DFT results

At the PBEsol, harmonic level, InNaSe2 [I4/mcm, #140] (element: Na) shows a minimum PBEsol ω_opt at Γ (< 0 if imaginary) of 54 cm-1, a PBEsol wavenumber of the highest mode at q = 0 with no LO-TO correction of 235 cm-1, a lowest phonon frequency at cell-doubling q-points (PBEsol, negative if imaginary) of 33 cm-1, a PBEsol minimum phonon frequency ω_min (negative if imaginary, otherwise set to 0) of 0 cm-1, a PBEsol highest phonon frequency ω_max of 238 cm-1 and an average phonon frequency (PBEsol) of 117 cm-1.
According to r2SCAN, Fe3Ti2Si [R-3m, #166] has a net magnetization of 0.68 μB per atom.
According to PBE, Bi4La3Li3 [I-43d, #220] has a mean atomic volume of 27.0 Å³/atom.
According to r2SCAN, Lu2CdO4 [Fd-3m] has a density of 8.54 g/cm^3, a decomposition energy (negative if stable) of 52 meV per atom and a cohesion energy of 6.08 eV per atom.
According to r2SCAN, Pt4TmNa [F-43m, #216] has a density of 15.09 g/cm^3 and an electronic density of states at the Fermi level N(EF) of 0.836 per eV per atom.
At the HSEsol level, ZnSr2O2Br2 [P21/m, #11] shows a calculated band gap of 3.90 eV.
At the PBE level, Zr3N4 [C2/m, #12] shows a density of 5.71 g/cm^3 and a cohesion energy of 7.21 eV per atom. Measurements on Zr3N4 (phase not stated) find a density of 5.9 g/cm³.
At the r2SCAN level, Ca2Pt2Zn [C2/c] shows a formation energy from the elements of -0.94 eV per atom.
According to HSE06, TaSrAsO6 [P-6c2, #188] has a calculated smallest direct gap of 4.44 eV.
At the r2SCAN+U level, MoBaO3 [P4/mmm, #123] shows a formation energy from the elements of -2.64 eV per atom. In the lab, MoBaO3 (Pm-3m) shows a formation enthalpy of -1234 kJ/mol.
At the r2SCAN+U level, MnSe2O5 [C2/c, #15] shows a density of 4.27 g/cm^3 and a decomposition energy (negative if stable) of -18 meV per atom. Measurements on MnSe2O5 (ZnSe2O5 type, Pbcn) find a density of 4.2 g/cm³ (single crystal).
According to r2SCAN, Li2CaMgN2 [I-42d] has a net magnetization of 0.00 μB per atom.
According to r2SCAN+rVV10, Mg(ClO4)2·2H2O [C2/m, #12] has an inter-chain binding energy per unit length of 196 meV/Å.
At the LDA level, CaCl2O8 [Fddd, #70] (compare: mixture) shows a LDA equilibrium volume of 11.05 Å³/atom and a formation energy in the local density approximation of -0.953 eV per atom. When CaCl2O8 (Pbca) is measured, the formation enthalpy is -747.8 kJ/mol (298 K). When CaCl2O8 (Pbca) is measured, the volume is 13.46 Å³/atom (295 K, diffraction).
According to QSGW, Ba3SiO5 [I4/mcm] has a calculated band gap of 7.19 eV.
According to HSE06, BeCsCl3 [Pnma, #62] has a calculated band gap of 7.19 eV.
At the HSE06 level, AlK2F5 [P4/mmm, #123] shows a calculated band gap of 8.78 eV.
At the HSEsol level, OsY4BrCl3 [P-1, #2] shows a formation energy from the elements of -1.65 eV per atom.
According to r2SCAN+rVV10, PtBaTe2 [Cmcm, #63] has a formation energy from the elements of -1.05 eV per atom.
According to r2SCAN, BeFeMnB [Pmn21, #31] has a formation energy from the elements of -0.23 eV per atom.
At the r2SCAN+U level, Co2NaF6 [P1, #1] shows a site magnetic moment (max.) of 3.12 Bohr magnetons, a Js of 0.10 T and an energy by which FM order is favored over the best competing order of -88 meV per magnetic atom.
According to r2SCAN, Zn6CoP4 [P-43m, #215] has a calculated band gap of 0.00 eV.
At the r2SCAN level, RuMnSrGe2 [P4/nmm, #129] shows a net magnetization of 0.00 μB per atom.
At the PBEsol against the same structure level, Zn(OH)F [P3m1] (compare: structure) shows a PBEsol total energy minus that of the lower structure in the attempt's report of 40 meV per atom.